According to MACE-MPA-0 (machine-learned potential), Cu4PtPd3 (Im-3m) has a volume of 13.8 Å³/atom.
According to rVV10, NbHf4S8Te2 (P3m1) (uniaxial [11-20] strain of -1%) has a volume of 23.6 Å³/atom.
According to r2SCAN+D3(BJ), COTe (R3m) has a volume of 27.5 Å³/atom.
At the r2SCAN level, MoW4TaP6 (P3m1) shows a volume of 16.8 Å³/atom.
At the PBEsol level, InRuS4 (P2_1/c) shows a volume of 18.1 Å³/atom.
At the SevenNet-0 (machine-learned potential) level, cubic AlN (F-43m) (9 GPa) shows a volume of 10.2 Å³/atom. Experiment gives AlN (P63mc) at ambient pressure a volume of 10.43 Å³/atom (diffraction).
According to HSE06+D3, Sb4As2TeS3 (Cm) (uniaxial [010] strain of -1.6%) has a volume of 25.6 Å³/atom.
According to HISS, Pt2RhIr3 (P3m1) has a volume of 14.3 Å³/atom.